DFT results

1. half-Heusler MgPdSb, (331) surface plane: r²SCAN surface energy per unit area 0.96 J/m2
2. Rh5Sn (Cmmm): r²SCAN calculated density 11.96 g/cc, energy relative to the most stable decomposition products 36 meV/atom, cohesion energy 5.21 eV/atom, DOS(E_F) 1.13 per eV per atom
3. Sc2Co5B4 (No. 69), (021) surface plane, no spin: r²SCAN surface energy per unit area 2.62 J/m2
4. Ba24TiSi7O40 (No. 119): r²SCAN0 ΔE_f -3.19 eV/atom
5. La4CoSi5O18 (Pm): r²SCAN atomic volume 14.6 Å^3/atom
6. Li2BaTe2 (No. 139): r²SCAN modulus of rigidity (G) 17 GPa, E-modulus 44 GPa
7. cadmoindite (cadmium indium sulfide), neutral S vacancy (V_S): r²SCAN+rVV10 change in total cell magnetization due to one vacancy 0.00 μ_B
8. magnesium zirconate (MgZrO3) (No. 161): HSE06 (on a learned potential's structures, which DFT didn't relax again where its forces were small, with any size correction from that potential's own relaxations, and in HSE06's lattice) lowest barrier to long-range interstitial Cu migration with the HSE06 hybrid functional 1.495 eV
9. Co7ZnSi16 (No. 225): r²SCAN modulus of rigidity (G) 84 GPa, E-modulus 219 GPa
10. MgP2 (No. 92), (001) surface plane: r²SCAN surface energy per unit area 0.55 J/m2
11. LiPN2 (I-42d): r²SCAN incompressibility 145 GPa
12. ScHf5 (P-62m): r²SCAN modulus of rigidity (G) 61 GPa, E-modulus 153 GPa
13. BaCu2GeS4 (No. 152): HSE computed minimum direct band gap 2.39 eV; vs expt.: band gap 2.49 eV (UV-vis diffuse reflectance)
14. WMo8 (I4/mmm), (631) surface: r²SCAN electron work function 4.04 eV
15. CaGdO2 (No. 166), N interstitial (N_i): r²SCAN (remark: with one O atom pushed out of its site, with the framework broken) single-atom nitrogen binding energy in the host 1.70 eV
16. Bi24RhSb7Se48 (No. 8): r²SCAN+rVV10 calculated density 6.96 g/cc, energy relative to the most stable decomposition products 46 meV/atom, cohesion energy 3.07 eV/atom